DFT results

Q: What does AM05 give for Ni (space group Fm-3m)?
A: The elastic constant C12 is 183.1 GPa, the elastic constant C44 is 152.5 GPa, the largest spin moment on one atom is 0.600 μB, the Poisson's ratio (Hill average) is 0.293, the longitudinal speed of sound in a polycrystal is 6.297 km/s and the transverse speed of sound in a polycrystal is 3.409 km/s.
Experimentally, it has a C12 of 152 GPa (fcc, single crystal), a C44 of 124.7 GPa (single crystal, 293 K, adiabatic), an ordered moment of 0.6 μB (fcc, for Ni, 0 K, neutron diffraction), a Poisson's ratio of 0.31 (fcc, 298 K), a longitudinal speed of sound of 5608 m/s (293 K, unmagnetized, soft) and a transverse speed of sound of 3 km/s (polycrystal, 295 K).